DFT results

Q: What does PBEsol give for MgO (magnesium oxide) (+4.5% shear, axes [001] and [110])?
A: The polycrystalline Poisson's ratio ν (Hill average) is 0.188, the speed of sound (longitudinal, polycrystalline) is 9.515 km s⁻¹, the isotropic aggregate V_S is 5.899 km s⁻¹ and the θ_D^el is 918.7 K.
Measurements on unstrained MgO (Fm-3m) find a Poisson's ratio of 0.18 (295 K, Voigt-Reuss-Hill average of measured elastic constants) and a Debye temperature of 950 K (from elastic constants, approximate value). Measurements on unstrained MgO (periclase, Fm-3m) find a longitudinal speed of sound of 9.692 km/s (298 K, isotropic average from single crystal, ultrasonic interferometry). Measurements on unstrained MgO (rock salt, Fm-3m) find a transverse speed of sound of 6.049 km/s (300 K, Hill average from single-crystal constants, ultrasonic pulse).